Calculated properties

| formula | space group | case | functional | cell volume per atom [A^3/atom] | lab value |
|---|---|---|---|---|---|
| Li2 Nb1 O6 Ta1 | No. 148 | ε_[11-20] = -0.5%, uniaxial | PBEsol | 11 | - |
| Mo1 Sn2 | No. 180 | - | PBEsol | 19 | - |
| Si2 Sn1 | No. 156 | - | PBE | 25 | - |
| Mg1 O6 Sc2 Zr1 | No. 123 | - | PBEsol | 12 | - |
| hexagonal diamond (C) | - | - | LCBOP (force field) | 6 | volume 5.66 Å³/atom (diffraction) |
| HfTi7N8 | P2/m | -0.5% biaxial strain in the (100) plane | PET-OMAD-S (machine-learned potential) | 9 | - |
| zinc-blende AlP | No. 216 | ε_[110] = -4.5%, uniaxial | RPBE | 21 | - |
| Cs2 N2 O1 Zn3 | No. 191 | - | LDA | 27 | - |